Computed values

PBEsol run on AlBi2FeO6 [R3, No. 146], under +4.5% shear between [1-100] and [0001] finished: maximum atom-resolved spin moment = 3.947 μB, strain-induced change in total energy = 3.465 meV/atom, shear stress σs = 2.041 GPa
r2SCAN run on CoF4Rb [Amm2, No. 38] finished: maximum atom-resolved spin moment = 3.230 μB
HSE06 run on CCrHfN [P4/mmm, No. 123] finished: maximum atom-resolved spin moment = 2.462 μB
r2SCAN run on Ge2Mn2O7Zn [P-42_1m, No. 113] finished: maximum atom-resolved spin moment = 4.590 μB
PBE+U run on BaF7NiY [C2/c, No. 15] finished: maximum atom-resolved spin moment = 1.840 μB
PBEsol run on EuNbO3 [Pm-3m] finished: maximum atom-resolved spin moment = 6.611 μB
SCAN run on chromium mononitride [I4/mmm, No. 139], ε_biax = +1% in the (001) plane finished: maximum atom-resolved spin moment = 2.524 μB [measured: unstrained CrN (phase not stated): ordered moment = 2.36 μB (for Cr, 4.2 K, low-temperature distorted phase, neutron diffraction)]
HSE06 run on thortveitite-type manganous pyrophosphate, ε_biax = -1% in the (100) plane finished: maximum atom-resolved spin moment = 4.594 μB
PBE+U run on F4MnTl [P-43m, No. 215] finished: maximum atom-resolved spin moment = 4.126 μB [measured: F4MnTl (phase not stated): ordered moment = 3.13 μB (for Mn, 1.34 K, neutron powder diffraction)]
PBE run on B7Fe2Lu5 [Cmmm, No. 65] finished: maximum atom-resolved spin moment = 0.000 μB
PBEsol0 run on Bi2NiO6Si [R3, No. 146] finished: maximum atom-resolved spin moment = 1.720 μB
HSE06@PBE run on double perovskite La2LiO6Ru (remark: not the ground state) finished: maximum atom-resolved spin moment = 1.924 μB [measured: ordered moment = 2.2 μB (for Ru, give or take 0.2, by neutron diffraction)]
PW91 run on alpha-manganese(II) telluride, uniaxial strain ∥ [0001]: -1.5% finished: maximum atom-resolved spin moment = 4.239 μB [measured: unstrained MnTe (NiAs type, P63/mmc): ordered moment = 5 μB (for Mn)]
HSE06 run on cubic perovskite strontium manganese trioxide, at 4.5 GPa finished: maximum atom-resolved spin moment = 2.489 μB [measured: SrMnO3 (Pm-3m) at ambient pressure: ordered moment = 2.6 μB (for Mn, 77 K, neutron diffraction)]
HSE06 run on Nb2WMoO8 [C2/m] finished: maximum atom-resolved spin moment = 1.220 μB
PBE+U run on Li5Mn7O12 [C2, No. 5] finished: maximum atom-resolved spin moment = 4.550 μB
PBE+U run on K2Mn3Na4O6 [C2/c, No. 15] finished: maximum atom-resolved spin moment = 4.510 μB
HSE06 run on HfO4V [P2_1, No. 4], FM ordering finished: maximum atom-resolved spin moment = 1.023 μB
PBE run on Mg2LaMn9 [P63/mmc] finished: maximum atom-resolved spin moment = 2.710 μB
PBE+U run on Co5NbO8 [R-3m, No. 166] finished: maximum atom-resolved spin moment = 2.710 μB
LDA run on Ti2Cl3I3 [Amm2] finished: maximum atom-resolved spin moment = 0.086 μB
WC+U run on FeLa2LiO6 [R-3, No. 148] finished: maximum atom-resolved spin moment = 2.688 μB
PBE+U run on BrGdMoO4 [P-1, No. 2] finished: maximum atom-resolved spin moment = 6.850 μB
PBE run on AlCo8Zr3 [R3m, No. 160] finished: maximum atom-resolved spin moment = 0.860 μB
PBE run on Al9Co3Sc2 [Cmcm, No. 63] finished: maximum atom-resolved spin moment = 0.000 μB
PBE+U run on CoF2O3V [Cmcm, No. 63] finished: maximum atom-resolved spin moment = 3.170 μB
HSE06 run on CrN5Ti3Zr [I4mm, No. 107], ε_biax = -2.4% in the (001) plane, all other strains zero finished: maximum atom-resolved spin moment = 2.134 μB
PBE run on FeHf2NbO8 [Cmm2, No. 35] finished: maximum atom-resolved spin moment = 3.971 μB
r2SCAN run on O3-NaVS2 [R-3m] finished: maximum atom-resolved spin moment = 1.821 μB
PBE+U run on CuNaNiO2 [Pnma, No. 62] finished: maximum atom-resolved spin moment = 1.270 μB
PBEsol run on CrO3Ti [R3c, No. 161] finished: maximum atom-resolved spin moment = 1.903 μB
LDA run on RbFeBr4 [P4/mmm] finished: maximum atom-resolved spin moment = 3.333 μB